[LDA] MgLaNi₂Ga₂(11-20) (P-3m1), thickness t = 8.4 Å (remark: doubtful: it includes the strain energy of another functional's geometry): surface energy per unit area = 1.44 J m⁻²
[HSE06] V5BGe3 (P63/mcm), C substituting for B, 1 in 4: electronic DOS in a window of about ±0.4 eV centered on the Fermi energy = 0.517 states/eV per atom
[r2SCAN+rVV10] MgZn₂Sn₅O₈ (Pmm2): atomic volume = 16.5 Å³/atom
[PET-OMat-S (machine-learned potential)] Zr₆TeSe₅ (P-62m): E_form = -1.20 eV atom⁻¹
[HSE06] Cs₃HSe₂O₈ phase III, P_O (site 2 of 3), 3.12% P-doped: calculated largest gap near EF = 2.729 eV, calculated energy separation between the highest filled and lowest empty states = 2.729 eV, net μ_spin per cell = 1 Bohr magnetons, maximum atom-resolved spin moment = 0.137 Bohr magnetons
[HSE12] HfPd4Zn5 (P4/mmm), (110) surface, 8.7 Å film: electronic DOS in a window of about ±0.2 eV centered on the Fermi energy = 0.377 states/eV per atom
[LDA] cadmium oxide(0 0 1) (Fm-3m), thickness t = 21.2 Å (remark: doubtful): workfunction = 5.19 eV
[vdW-DF] NbNiCuAl (F-43m): electronic DOS in a window of about ±0.4 eV centered on the Fermi energy = 0.592 states/eV per atom
[HSE06] MgPb₂S₂Se (P-3m1), Se_Pb⁰, 24-atom supercell, referenced to the pure elements (remark: doubtful: it includes the strain energy of another functional's geometry): ΔEf = 2.23 eV
[LDA] La₃Ag₂Al₄, thin film exposing the (001) face, ca. 8 Å thick, in the ordered crystal's own setting: electronic DOS in a window of about ±0.2 eV centered on the Fermi energy = 0.551 states/eV per atom
[LDA] In₃Sn (Pm-3m) (remark: doubtful): electronic DOS in a window of about ±0.4 eV centered on the Fermi energy = 0.533 states/eV per atom
[HSE06] Ti₂TaNb₈(1 1 0) (C2/m), thickness t = 8.6 Å (remark: doubtful: it includes the strain energy of another functional's geometry): surface energy per unit area = 2.43 J m⁻²
[GW (G₀W₀@r2SCAN)] Na₂TiTeO₆ (R3): calculated largest gap near EF = 5.111 eV, calculated energy separation between the highest filled and lowest empty states = 5.111 eV
[r2SCAN+D3(BJ)] AuAsTe(0 0 1) (C2/m), thickness t = 19.7 Å (remark: doubtful: it includes the strain energy of another functional's geometry): surface energy per unit area = 0.32 J m⁻²
[HSE06] Mg4PdAl (I422), (100) surface, 10.1 Å film (remark: doubtful): electronic DOS in a window of about ±0.2 eV centered on the Fermi energy = 0.367 states/eV per atom
[r2SCAN] TaNb₃W₂C₃ (P3m1), Ta_W⁰ (site 1 of 2), 36-atom simulation cell: average outward displacement of the defect's nearest neighbors = 0.016 Å, maximum host-atom displacement = 0.024 Å
[r2SCAN] CoSn₈(10-10) (P-62m), thickness t = 6.9 Å: mean nearest-neighbour (NN) spacing = 2.772 Å, slab thickness between the outermost nuclei = 4.857 Å, shortest interatomic contact = 2.567 Å
[r2SCAN] KICl2 (P63/mmc), (11-20) surface, 12.5 Å film: electron affinity = 3.65 eV
[PBEsol] La₂GdAl₃F₁₈ (Immm) (remark: doubtful): harmonic average of the effective mass of holes over crystal directions = 5.919 m_e
[PBEsol] Mg₂YAg, thin film exposing the (110) face, thickness: approx. 7 Å: workfunction = 3.62 eV
[HSE06] AgCu₂Al₄ (R-3m), Zn_Al (next to 12 Al), 1 out of 16: electronic DOS in a window of about ±0.4 eV centered on the Fermi energy = 0.228 states/eV per atom
[HSE06] MoAl(0 0 1) (Fd-3m), thickness t = 9.3 Å: workfunction = 3.98 eV
[r2SCAN] Sc₈P₃S₄ (C2/m), V_S⁰ (site 3 of 3), 30-atom simulation cell: average outward displacement of the defect's nearest neighbors = 0.031 Å, maximum host-atom displacement = 0.043 Å
[r2SCAN+D4] Cs3SO4F (P-43m), Cl substituting for F, 1 in 4: substitutional energy = 1.97 eV
[r2SCAN+SOC] ZrSi2 (P21/m): atomic volume = 16.8 Å³/atom [lab value: ZrSi2 (Cmcm): volume 16.71 Å³/atom (diffraction)]
[r2SCAN] Pd₁₃Ni₂ (P-1): electronic DOS in a window of about ±0.4 eV centered on the Fermi energy = 1.116 states/eV per atom, near-EF spin polarization = -40.42 %, maximum atom-resolved spin moment = 1.248 Bohr magnetons
[r2SCAN] MoPd₁₂(0 0 1) (Im-3), thickness t = 7.3 Å: surface energy per unit area = 1.80 J m⁻²
[HSE06] NbRh (Pmma), (110) surface, 5.1 Å film: workfunction = 3.99 eV
[HSE06] rutile vanadium dioxide(1 1 0), thickness t = 12.8 Å: maximum atom-resolved spin moment = 1.178 Bohr magnetons
[HSE06] Ta₄Cu₃ (P6/mmm): E_form = 0.08 eV atom⁻¹
[EAM (force field)] Ta₂WCo₁₂ (I4/m): Hill-averaged shear modulus GH = 49.29 GPa, E_Hill = 136.7 GPa, elastic stiffness coefficient c11 = 259.2 GPa, elastic stiffness coefficient c12 = 140.6 GPa, elastic stiffness coefficient c13 = 200.7 GPa, elastic stiffness coefficient c33 = 222.6 GPa
[PET-OMat-S+D3(BJ) (machine-learned potential)] In₂Al₂BAs₂P₃ (Cm): atomic volume = 20.9 Å³/atom